Computed values

| compound | space group | case | theory | remark | result | expt. |
|---|---|---|---|---|---|---|
| magnesium telluride (MgTe) | P4_2/mnm | - | HSE | - | calculated widest band gap in the vicinity of the Fermi level 3.291 eV; calculated gap between the highest occupied and lowest unoccupied levels 3.291 eV | MgTe (F-43m): band gap 3.6 eV |
| CuZn3InS5 | P1 | chlorine dopant on a sulfur site (ClS) (site 2 of 10), 10% Cl | HSE | doubtful: a hybrid seldom loses a moment, so this one has probably kept a false state from its start | calculated widest band gap in the vicinity of the Fermi level 1.192 eV; calculated gap between the highest occupied and lowest unoccupied levels 0.000 eV; total magnetization of the cell 0.000 μ_B; largest on-site spin moment 0.000 μ_B | - |